## O3-type sodium chromium disulfide
GGA-PBEsol results
hole mass (harmonic mean over directions): 2.048 m_e
largest spin moment on one atom: 2.890 μB
experiment: ordered moment = 3 μB (O3-type layered, rhombohedral, for Cr, quoted experimental value)

## MoSTe [R3m], biaxial ε∥ = -0.8%, (0001) plane
optB88-vdW results
energy relative to the unstrained cell: 1.859 meV/atom
mean in-plane stress, positive in tension: -1.641 GPa

## Mo2SeTe3 [P3m1], uniaxial strain ∥ [0001]: +2%
HSE06@PBE results
theoretical smallest direct gap: 1.256 eV

## GeO4Ti [Cmmm], constrained to the SnGeO4 lattice
GGA-PBEsol results
shear modulus (Hill average): 106.7 GPa
Young's modulus (Hill average): 261.4 GPa

## Bi2SnTe4 [I-4m2]
PET-OMat-S (machine-learned potential) results
volume: 36 Å³/atom

## BrClLi2 [P3m1]
GGA-PBEsol results
volume: 23 Å³/atom

## Nb3P5Ta2 [Immm]
PW91 results
theoretical band gap: 0.0 eV

## HfO8TiZr2 [Pm]
GGA-PBEsol results
shortest distance from Zr to its first shell of neighbours: 1.937 Å
longest distance from Zr to its first shell of neighbours: 2.129 Å